Calculated properties

Task: estimate the r²SCAN result for NiCrBaAs2 [I-4m2] (at 16 GPa).
Answer: net magnetic moment μ 0.4 Bohr magnetons per atom

Q: What does vdW-DF2 give for VBa2O4 [I4/mmm] (+1% biaxial strain in the (100) plane)?
A: The net magnetic moment μ is 0.1 Bohr magnetons per atom.

Q: What does GAM give for NiSr2BaS3O [C2/c]?
A: The net magnetic moment μ is 0.2 Bohr magnetons per atom.

Task: estimate the LDA result for VWTe4 [R3m] (on the lattice of WMoTe4).
Answer: net magnetic moment μ 0.1 Bohr magnetons per atom

Q: What does PBEsol+SOC give for TiFeNiAl [F-43m] (+4.5% biaxial strain in the (001) plane, other dimensions held)?
A: The net magnetic moment μ is 0.2 Bohr magnetons per atom.

Q: What does r2SCAN-L give for InNi5 [Cmmm]?
A: The net magnetic moment μ is 0.3 Bohr magnetons per atom.

Q: What does BLYP give for GaNiFeMn [F-43m]?
A: The net magnetic moment μ is 1.0 Bohr magnetons per atom.
Experiment gives it a saturation moment per atom of 0.8625 μB (5 K, SQUID magnetometry).

Q: What does LDA give for L12 Pt3Co (+2.4% shear strain between [110] and [001])?
A: The net magnetic moment μ is 0.6 Bohr magnetons per atom.
When unstrained Co0.25Pt0.75 (Pm-3m) is measured, the saturation moment per atom is 0.61 μB.

Q: What does GGA-PBEsol give for CrSbF6 [R-3]?
A: The net magnetic moment μ is 0.4 Bohr magnetons per atom.

Q: What does rVV10 give for VWSe2Te2 [P3m1] (on the lattice of TaWSe2Te2)?
A: The net magnetic moment μ is 0.1 Bohr magnetons per atom.

Task: estimate the TASK result for MoSrF6 [R-3].
Answer: net magnetic moment μ 0.3 Bohr magnetons per atom

Task: estimate the LDA result for VPt3Se2Te6 [P3m1].
Answer: net magnetic moment μ 0.0 Bohr magnetons per atom

Q: What does r²SCAN give for Ruddlesden-Popper Fe2Sr3O6 (+3% shear strain between [001] and [110]) (remark: not the ground state)?
A: The net magnetic moment μ is 0.9 Bohr magnetons per atom.

Q: What does LDA give for ZrSc2Fe3Pt6 [C2/m]?
A: The net magnetic moment μ is 0.6 Bohr magnetons per atom.

Task: estimate the rVV10 result for MoBr3 [C2/m] (on the lattice of MoCl3).
Answer: net magnetic moment μ 0.0 Bohr magnetons per atom

Q: What does AM05+U give for Cu2NiSiO4 [P2/m] (+1.6% uniaxial strain along [001])?
A: The net magnetic moment μ is 0.2 Bohr magnetons per atom.

Q: What does optB86b-vdW give for Pd3V [Fmmm]?
A: The net magnetic moment μ is 0.1 Bohr magnetons per atom.

Task: estimate the LAK result for MoPt3 [Pm-3m].
Answer: net magnetic moment μ 0.6 Bohr magnetons per atom

Task: estimate the WC result for VHfCo2 [P4/mmm].
Answer: net magnetic moment μ 0.8 Bohr magnetons per atom

Q: What does HSE give for GdSrO4 [Cm] (remark: doubtful: the cells may be in different spin or electronic states, so their differences needn't come from the stated change)?
A: The net magnetic moment μ is 1.0 Bohr magnetons per atom.

Q: What does HSE give for fct PtFe (+2% uniaxial strain along [100])?
A: The net magnetic moment μ is 1.8 Bohr magnetons per atom.
As measured, unstrained PtFe (P4/mmm) has a net moment of 1.7 μB/atom.

Task: estimate the AM05 result for Ni4Pt2FeMn [C222].
Answer: net magnetic moment μ 1.1 Bohr magnetons per atom

Q: What does rev-vdW-DF2 give for ordered MnIn0.5Al0.5 [P4/mmm] (on the lattice of Mn2InGa)?
A: The net magnetic moment μ is 1.2 Bohr magnetons per atom.

Q: What does GGA-PBEsol give for NiPtIrHf [Pmmm]?
A: The net magnetic moment μ is 0.0 Bohr magnetons per atom.